Computed values

Crystal  Space group  System  Functional  Remark  Highest phonon wavenumber at q = 0 (without LO–TO splitting) [1/cm]  experimental value
SrKSb  P4/nmm  -  LDA  without LO-TO splitting  147  -
Pb4Hg2SeTe5  P3m1  -  PET-OMAD-S+D3(BJ) (machine-learned potential)  without LO-TO splitting  146  -
copper disulphide  R-3m  -  r²SCAN+D3(BJ)  without LO-TO splitting  290  CuS2 (Pa-3): highest zone-centre phonon 512 cm⁻¹ (powder, Raman scattering in a diamond anvil cell)
Ca2WTiO6  C2/m  -  HSE06  without LO-TO splitting  771  -
Ag3Al4  R-3m  -  PET-OMAD-S (machine-learned potential)  without LO-TO splitting  340  -
La3MgO  Pmmm  -  HSE06  without LO-TO splitting  307  -
Ti4MoN5  I4/mmm  -  MACE-MPA-0 (machine-learned potential)  without LO-TO splitting  507  -
AlInO3  R3c  (0001) plane strained biaxially by -0.5%  r2SCAN  without LO-TO splitting  705  -